* Fr3Sb2Cl9 in P-3m1: r²SCAN+rVV10 volume 33.0 Å³ per atom
* V3Sn in Cmcm: DFT-r2SCAN volume 15.5 Å³ per atom [experiment: V3Sn (Pm-3n): volume = 15.23 Å³/atom (diffraction)]
* Bi3S4 in C2/m: r²SCAN+rVV10 volume 27.7 Å³ per atom
* CeFeSi-type GdGeTi: DFT-r2SCAN volume 21.5 Å³ per atom [experiment: volume = 21.32 Å³/atom (diffraction)]
* Ir4Rh5 in I4/mmm: DFT-r2SCAN volume 13.9 Å³ per atom
* BiLa3Pt8 in R3m: DFT-r2SCAN volume 20.0 Å³ per atom
* BaIn3La2 in P4/mmm: DFT-r2SCAN volume 33.4 Å³ per atom
* As2C2Nb3Ti in P3m1: DFT-r2SCAN volume 14.1 Å³ per atom
* Sc4CoRh3 in Pmmm: DFT-r2SCAN volume 16.3 Å³ per atom
* As2LaRh5 in Immm: DFT-r2SCAN volume 16.7 Å³ per atom
* VZn2 in Cmcm: DFT-r2SCAN volume 13.9 Å³ per atom
* C18H18Cl2F4N2Pd in P-1: r²SCAN+rVV10 volume 10.3 Å³ per atom [experiment: volume = 11.18 Å³/atom (291 K, diffraction)]
* Rh2S3 in R-3: DFT-r2SCAN volume 17.4 Å³ per atom [experiment: Rh2S3 (Pbcn): volume = 15.54 Å³/atom (diffraction)]
* Zn2Zr5 in C2/c: DFT-r2SCAN volume 20.5 Å³ per atom
* AgLa2Pd4Sb3 in P-4m2: DFT-r2SCAN volume 22.3 Å³ per atom
* AlGa8Y2 in P4/mmm: DFT-r2SCAN volume 19.3 Å³ per atom
* La3N4Nb2P2 in I4/mmm: DFT-r2SCAN volume 17.4 Å³ per atom
* Co4Fe in R-3m: DFT-r2SCAN volume 11.2 Å³ per atom
* Cl8HgPb4 in C2/m: r²SCAN+rVV10 volume 31.3 Å³ per atom
* Ba2LaS3 in C2/m: r²SCAN+rVV10 volume 29.6 Å³ per atom
* DyMn2Si2 in I4/mmm: DFT-r2SCAN volume 15.7 Å³ per atom
* CuNiScTi in F-43m: DFT-r2SCAN volume 15.0 Å³ per atom
* Ni2Rh in Cmcm: DFT-r2SCAN volume 11.9 Å³ per atom
* Ba2MgSe3 in Pnma: r²SCAN+rVV10 volume 30.6 Å³ per atom
* Sc4Ni2Ga5 in P2/m: DFT-r2SCAN volume 17.1 Å³ per atom
* Ba2O9V5 in P4/mmm: r²SCAN+U volume 11.9 Å³ per atom
* BPPd6 in R-3: DFT-r2SCAN volume 14.4 Å³ per atom
* FeY in Cmcm: DFT-r2SCAN volume 22.1 Å³ per atom
* Ca2SnO2Se2 in C2/m: DFT-r2SCAN volume 19.6 Å³ per atom
* CaH8Mg2Ru in P-3m1: DFT-r2SCAN volume 9.5 Å³ per atom
* InNi3Se2Sn in R-3m: DFT-r2SCAN volume 17.1 Å³ per atom
* Hf in R-3m: DFT-r2SCAN volume 22.4 Å³ per atom [experiment: Hf (P63/mmc): volume = 22.38 Å³/atom (diffraction)]